In experiments on BaN2Si (Cmce), the volume is 15.09 Å³/atom (150 K, diffraction). BaN2Si [I-42d] was studied in DFT-HSE06, where its volume equals 14.3 Å³/atom.

Co5Ni3 [Cmmm] was studied in MACE-MPA-0 (machine-learned potential), where its volume equals 11.0 Å³/atom.

Within HSEsol, Sc4As3Se [Pm-3m] is found to have a volume of 19.8 Å³/atom.

Ta3Co4Ge2Si2 [Immm] was studied in DFT-PBEsol, where its volume equals 13.1 Å³/atom.

ordered HfAs0.5P0.5 [R-3m] was studied in MACE-MPA-0 (machine-learned potential), where its volume equals 18.7 Å³/atom.

Within r2SCAN+D4, Ba2AuCu [R3m] is found to have a volume of 37.8 Å³/atom.

Within MACE-MPA-0 (machine-learned potential), As2La4O4P2Pd3Pt [Fmm2] is found to have a volume of 18.0 Å³/atom.

Within r2SCAN+D3(BJ), AlIS [Pmn2_1] is found to have a volume of 29.7 Å³/atom.

Within PET-OMat-S (machine-learned potential), ordered Sn0.2Ge0.8S0.2Se0.8 [Cm] is found to have a volume of 24.3 Å³/atom.

InLuO3 [Pnma] was studied in DFT-HSE06, where its volume equals 12.6 Å³/atom.

Al5Co4Mn [P4/mmm] was studied in MACE-MPA-0 (machine-learned potential), where its volume equals 11.9 Å³/atom.

InIr4Sc5 [P4/mmm] was studied in DFT-PBEsol, where its volume equals 17.5 Å³/atom.

Within DFT-PBEsol, Mo5TaTi2 [P4_2/mmc] is found to have a volume of 15.5 Å³/atom.

AlPRu2 [Cmcm] was studied in r2SCAN+rVV10, where its volume equals 13.4 Å³/atom.

Within DFT-HSE06, B2PbSe4 [I422] is found to have a volume of 22.3 Å³/atom.

BaCaO6RuSr [F-43m] was studied in WC (remark: not the ground state), where its volume equals 14.0 Å³/atom.

Within DFT-PBEsol, CdK4P2 [R-3m] is found to have a volume of 35.1 Å³/atom.

Al3MnSi2Y3 [P-62m] was studied in MS2, where its volume equals 19.1 Å³/atom.

Within rVV10, HfS6TiZr [Cm] is found to have a volume of 21.9 Å³/atom.

Within DFT-PBEsol, MoNb [Pm-3m] is found to have a volume of 16.3 Å³/atom.

Within MACE-MPA-0 (machine-learned potential), Fe4CoNi3Pt4 [Imm2] is found to have a volume of 13.1 Å³/atom.

ClCs2HO [P2_1/m] was studied in DFT-r2SCAN, where its volume equals 28.5 Å³/atom.

Within PET-OMAD-S (machine-learned potential), Pt4AgZn5 [P4/mmm] is found to have a volume of 14.2 Å³/atom.

Within DFT-r2SCAN, Al3Ga2NP4 [P1] is found to have a volume of 17.9 Å³/atom.

BaMgPb [P4/nmm] was studied in optB88-vdW, where its volume equals 34.1 Å³/atom.

Ba3Ag4In2 [C2/m] was studied in DFT-r2SCAN, where its volume equals 30.7 Å³/atom.

BrCl4Cs2HfI [I4mm] was studied in vdW-DF-cx, where its volume equals 33.9 Å³/atom.

Within DFT-r2SCAN, Zr4GaB [P4/mcc] is found to have a volume of 18.4 Å³/atom.

Experiment gives BaO3Ti (P4mm) a volume of 12.86 Å³/atom (diffraction). tetragonal BaO3Ti [P4mm] was studied in PET-OMat-S (machine-learned potential), where its volume equals 13.5 Å³/atom.

Cu4AgPd2In3Sn2 [Cm] was studied in PET-OMAD-S (machine-learned potential), where its volume equals 18.7 Å³/atom.

Within HSE06+D3, ordered MoS0.5Se0.5Te [C2/m] is found to have a volume of 21.7 Å³/atom.

CdMg2Te3 [Cc] was studied in DFT-HSE06, where its volume equals 34.3 Å³/atom.